Calculated properties

We ran non-SCC DFTB (tight binding) on α-quartz silica (space group P3$_1$21) (under uniaxial strain of +2.4% in the [0001] direction) and found that its average volume per atom is 13 Å^3/atom. In experiments on unstrained SiO2 (P3221), the volume is 12.55 Å³/atom (diffraction).
We ran PET-OMAD-S (machine-learned potential) on Ta3W3Al2 (space group R32) and found that its average volume per atom is 16 Å^3/atom.
We ran PW91 on CaCuSe$_2$ (space group P4/mmm) and found that its avg. Fermi velocity v$_F$ is 7.003 10⁵ m/s.
When In$_2$AlN$_3$ (space group P$\bar{3}$m1) is calculated with DFT-PBEsol, the electron effective mass is 0.14 m_0.
We ran DFT-PBEsol on ordered LiBr$_{0.5}$Cl$_{0.5}$ (space group P4/mmm) and found that its modulus of rigidity (Hill average) is 21.07 GPa, its Hill Young's modulus E$_H$ is 51.78 GPa, its maximum zone-centre vibrational frequency of the computational cell is 282.6 cm⁻¹, its excess enthalpy over a mechanical mixture of Fm$\bar{3}$m LiCl and Fm$\bar{3}$m LiBr is 15.36 meV per atom, its Poisson's ratio (Hill) is 0.229 and its longitudinal sound velocity v$_l$ (polycrystalline) is 4.493 km/s.
We ran PBE+D3 on K3LiBr4 (space group Pm-3m) and found that its average volume per atom is 33 Å^3/atom.
When rutile-type ruthenium dioxide is calculated with MACE-MPA-0 (machine-learned potential), the lowest zone-centre optic mode frequency (negative when imaginary) is 136.2 cm⁻¹.
We ran DFT-PBEsol on NaBiSe$_2$ (space group R$\bar{3}$m) (remark: doubtful) and found that its m$_h$* (harmonic average over directions) is 0.654 m_0.